rhombohedral barium titanate in R3m; GW (G₀W₀@LDA); computed min. direct gap: 4.003 eV [observed: BaTiO3 (P4mm): smallest direct gap = 3.05 eV (298 K, optical absorption)]
ordered Mg₀.₅Cd₀.₅SnP₂ in I-4; HSE06@PBE; computed min. direct gap: 1.633 eV
W₂MoSi₆ in C222, +1% biaxial strain in the (001) plane; HSE06; computed min. direct gap: 0.860 eV
ordered PbSe₀.₅Te₀.₅ in P3m1; GGA-PBEsol; computed min. direct gap: 0.812 eV [observed: PbSe0.5Te0.5 (alloy, Fm-3m): band gap = 0.3 eV (300 K, optical gap)]
TaVO₅ in Pmn2₁, +1.6% biaxial strain in the (010) plane, other dimensions held; PBE0+D3(BJ); computed min. direct gap: 4.019 eV
TiSi₃O₈ in P3m1, +2.4% uniaxial strain along [1-100]; HSE06; computed min. direct gap: 6.157 eV
thortveitite-type indium disilicate, on the lattice of Y2Si2O7; GGA-PBEsol; computed min. direct gap: 2.152 eV
ordered MgSn₀.₅Ge₀.₅N₂ in Pc, +0.75% biaxial strain in the (100) plane; mBJ; computed min. direct gap: 2.867 eV
GeSe, sheet, +2.25% uniaxial strain along a shortest lattice vector, other dimensions held; HSE06@PBE; computed min. direct gap: 1.342 eV
ordered Ba₀.₅Sr₀.₅ZrO₃ in Fm-3m; HSE06@PBE; computed min. direct gap: 5.147 eV
rock-salt LiCl in Fm-3m, +1.5% biaxial strain in the (110) plane; GGA-PBE; computed min. direct gap: 6.369 eV [observed: unstrained LiCl (Fm-3m): band gap = 9.4 eV]
Sc₂InN₃ in P-3m1; HSE06; computed min. direct gap: 3.360 eV
TiSi₂O₆ in C222, on the lattice of SnSi2O6; HSE03; computed min. direct gap: 5.641 eV
CuAu-I ordered In₀.₅Ga₀.₅As in P-4m2; HSE06+D3(BJ); computed min. direct gap: 0.393 eV [observed: In0.5Ga0.5As (alloy, F-43m): band gap = 0.72 eV (polycrystal, 300 K, direct, n = 5e16 to 2.5e18 cm-3, photoconductivity)]
willemite-II silicon nitride, at 12 GPa; TPSS; computed min. direct gap: 4.414 eV [observed: Si3N4 (Fd-3m) at ambient pressure: band gap = 5.05 eV]
2H-aluminum phosphide, on the lattice of GaP; HSE06@PBE; computed min. direct gap: 3.190 eV [observed: unstrained AlP (zincblende, F-43m): smallest direct gap = 3.63 eV (4 K, optical)]
cesium silver indium chloride double perovskite in Fm-3m; PBE0@PBE; computed min. direct gap: 3.160 eV
Ga₆P₂NAs₃ in P31m; r²SCAN (remark: doubtful: the gap is so narrow that the bands may be crossed or inverted); computed min. direct gap: 0.025 eV
2H-silicon carbide, +3.38% shear strain between [0001] and [1-100]; HSE06@PBE; computed min. direct gap: 5.074 eV [observed: unstrained SiC (cubic, F-43m): smallest direct gap = 6.0 eV (300 K)]
MgCd3Te4 in P3m1, +2% uniaxial strain along [11-20]; HSE06@PBE; computed min. direct gap: 1.557 eV
ordered InP₀.₄As₀.₆ in Imm2, -1% biaxial strain in the (010) plane; PBEsol0; computed min. direct gap: 0.969 eV [observed: InP0.4As0.6 (alloy, F-43m): band gap = 0.79 eV (film, 77 K, photoluminescence)]
LaYGa₂O₆ in P4/mmm, at 2 GPa; GGA-PBEsol; computed min. direct gap: 3.507 eV
In₅GaSe₅S in P3m1, +3% uniaxial strain along [1-100], other dimensions held; PBE+D3(BJ) (remark: doubtful: the gap is so narrow that the bands may be crossed or inverted); computed min. direct gap: 0.093 eV
HgBe3S2Se2 in P3m1; WC; computed min. direct gap: 1.344 eV
ordered Sc₀.₅In₀.₅N in P4/mmm, -2% uniaxial strain along [110]; GW (G₀W₀@PBE); computed min. direct gap: 1.544 eV
ordered Hf₀.₇₅Zr₀.₂₅O₂ in Amm2, +1% uniaxial strain along [001], other dimensions held; GGA-PBE; computed min. direct gap: 4.484 eV
PtZrTiS₆, isolated sheet; RPBE; computed min. direct gap: 1.194 eV
M'-type yttrium tantalate; HSE06@PBE; computed min. direct gap: 6.311 eV [observed: YTaO4 (C2/c): band gap = 5.0 eV (transmittance)]
ordered Hf₀.₅Zr₀.₅SiO₄ in C222; HSE06; computed min. direct gap: 5.310 eV
Ga6Al2TeSe7 in P3m1, +1% biaxial strain in the (10-10) plane; PBE+D3(BJ); computed min. direct gap: 0.509 eV
Ge3N4 in I-43d, +1.5% biaxial strain in the (111) plane; PBE0@PBE; computed min. direct gap: 3.707 eV
HfWO₅ in Pmn2₁, at 16 GPa; TPSS; computed min. direct gap: 0.857 eV